Simulation summary

At the PBEsol level, Sr2CaIn3Bi6 in C2/m (+3% shear strain between [001] and [010]) shows a density of states N(E) averaged over approximately EF ± 0.4 eV of 0.459 states/eV per atom, a total energy per atom referenced to zero strain of 1.417 meV atom⁻¹ and a shear stress of 0.471 GPa. According to r2SCAN, Ti4MoWAl6 in C2/m (+1.6% uniaxial strain along [010]) has a density of states N(E) averaged over approximately EF ± 0.4 eV of 0.570 states/eV per atom, a total energy per atom referenced to zero strain of 1.623 meV atom⁻¹ and a uniaxial stress σ (positive in tension) of 2.506 GPa. According to AM05, ZnGaSnBi3 in C2 has a density of states N(E) averaged over approximately EF ± 0.4 eV of 0.199 states/eV per atom. According to r2SCAN+D3(BJ)+SOC, TaPt2S3Te2Se in Cm has a density of states N(E) averaged over approximately EF ± 0.4 eV of 0.393 states/eV per atom. According to LAK, Cr2IrRh in P4/mmm has a density of states N(E) averaged over approximately EF ± 0.4 eV of 0.909 states/eV per atom. According to PBEsol, ZrTaCoSi2 in F222 has a density of states N(E) averaged over approximately EF ± 0.4 eV of 0.792 states/eV per atom, a spin polarization ratio near the Fermi energy of 0.57 % and a largest single-site spin moment (m_max) of 1.056 μ_B. At the HSE06 level, ScAlB4 in Pmmm shows a density of states N(E) averaged over approximately EF ± 0.4 eV of 0.164 states/eV per atom. According to vdW-DF-cx, B1-MoN in Fm-3m has a density of states N(E) averaged over approximately EF ± 0.4 eV of 0.827 states/eV per atom and a highest Γ-point phonon frequency of the simulation cell of 409.7 cm^-1. At the PBEsol level, Co4GaSn3 in Pmmm shows a density of states N(E) averaged over approximately EF ± 0.4 eV of 0.659 states/eV per atom, a spin polarization ratio near the Fermi energy of -31.87 %, an isotropic shear modulus μ (Hill approximation) of 34.27 GPa, a polycrystalline Young's modulus (Hill) of 95.50 GPa, a highest Γ-point phonon frequency of the simulation cell of 237.2 cm^-1 and a largest single-site spin moment (m_max) of 0.730 μ_B. At the r2SCAN+rVV10 level, Ni3Ga2Al in P4/mmm shows a density of states N(E) averaged over approximately EF ± 0.4 eV of 0.444 states/eV per atom. According to TM, Mg3Ta2NbN6 in C2/m has a density of states N(E) averaged over approximately EF ± 0.4 eV of 0.311 states/eV per atom. According to LDA, ordered NbS0.75Se1.25 in P3m1 has a density of states N(E) averaged over approximately EF ± 0.4 eV of 0.742 states/eV per atom. According to r2SCAN, ordered Hf1.5Zr0.5Si in Fmm2 has a density of states N(E) averaged over approximately EF ± 0.4 eV of 0.396 states/eV per atom, a highest Γ-point phonon frequency of the simulation cell of 345.5 cm^-1 and an energy relative to the composition-weighted average of Hf2Si and Zr2Si in their I4/mcm forms of 3.014 meV atom⁻¹. According to LDA, Sn3HgPb2S6 in P-31m has a density of states N(E) averaged over approximately EF ± 0.4 eV of 0.201 states/eV per atom and a highest Γ-point phonon frequency of the simulation cell of 227.7 cm^-1. According to r2SCAN+SOC, ordered SrCdSi0.25Ge0.75 in I4mm (in the Ca4Cd4SiGe3 lattice) has a density of states N(E) averaged over approximately EF ± 0.4 eV of 0.196 states/eV per atom. At the PBEsol level, HfV3Pt4 in I4mm shows a density of states N(E) averaged over approximately EF ± 0.4 eV of 0.849 states/eV per atom and a highest Γ-point phonon frequency of the simulation cell of 263.0 cm^-1. According to SCAN, Ru2CoPtNi2Al6 in I4mm has a density of states N(E) averaged over approximately EF ± 0.4 eV of 0.306 states/eV per atom, a spin polarization ratio near the Fermi energy of 10.88 % and a largest single-site spin moment (m_max) of 1.249 μ_B. Experimentally, Au (Fm-3m) has a plasma energy of 9.03 eV (Drude fit by eye to infrared optical constants). At the r2SCAN level, Au shows a density of states N(E) averaged over approximately EF ± 0.4 eV of 0.270 states/eV per atom, a direction-averaged ωp of 9.140 eV and a direction-averaged ρλ of 8.512 10⁻¹⁶ Ω m². According to LDA, Zr3TiCo4Si4 in I4mm has a density of states N(E) averaged over approximately EF ± 0.4 eV of 0.767 states/eV per atom. At the PBEsol level, BaSrCuO2Se in I4/mmm shows a density of states N(E) averaged over approximately EF ± 0.4 eV of 0.345 states/eV per atom. According to PBEsol+SOC, FeNi2HgN in P4/mmm has a density of states N(E) averaged over approximately EF ± 0.4 eV of 0.904 states/eV per atom, a largest single-site spin moment (m_max) of 2.231 μ_B and a largest single-atom μ_orb (magnitude) of 0.072 μ_B. According to vdW-DF2, TiVMoCo in Imm2 has a density of states N(E) averaged over approximately EF ± 0.4 eV of 0.961 states/eV per atom. According to MS2, La3Cd2Sn2 in Immm has a density of states N(E) averaged over approximately EF ± 0.4 eV of 0.861 states/eV per atom. According to PBEsol, AgPt in P4/mmm (1 + 1 superlattice) has a density of states N(E) averaged over approximately EF ± 0.4 eV of 0.838 states/eV per atom, a direction-averaged ωp of 6.904 eV, a bare in-plane plasma frequency ωp,ab of 7.618 eV, an intraband plasma energy for polarisation parallel to the c axis of 5.189 eV, a direction-averaged ρλ of 8.256 10⁻¹⁶ Ω m² and an ab-plane ρ × λ of 6.756 10⁻¹⁶ Ω m².